[r2SCAN+D3(BJ)] 8H-zinc sulfide: volume per atom = 19.3 Å3/atom; vs observed: volume 19.71 Å³/atom (8-layer polytype, diffraction)
[HSE06] Zr2In [I4/mmm]: volume per atom = 22.6 Å3/atom
[PBEsol] Mg2AlGa3O8 [R-3m]: volume per atom = 10.2 Å3/atom
[PBEsol] SrPbF6 (strontium hexafluoroplumbate) [Fm-3m]: volume per atom = 22.3 Å3/atom; vs observed: SrPbF6 (P42/mmc): volume 15.20 Å³/atom (diffraction)
[r²SCAN] PdPt2Bi2 [R-3m], biaxial ε∥ = +1%, (0001) plane: volume per atom = 21.6 Å3/atom
[r2SCAN-L] Ta3V2CN4 [P-6m2]: volume per atom = 10.2 Å3/atom
[PET-OMAD-S+D3(BJ) (machine-learned potential)] Ag2Ga2TeS3 [C2]: volume per atom = 22.1 Å3/atom
[HSE06+D3] Si2STe2Se [Cm]: volume per atom = 33.2 Å3/atom
[r²SCAN] BaSrMgAs2 [Cmc21]: volume per atom = 30.6 Å3/atom
[r²SCAN] LaAuZn2Ga [Imm2]: volume per atom = 20.1 Å3/atom
[SCAN+rVV10] Mo6PtAg [Pm-3]: volume per atom = 15.4 Å3/atom
[r²SCAN] Hf2TiRu3Fe3Sn3 [Imm2]: volume per atom = 15.2 Å3/atom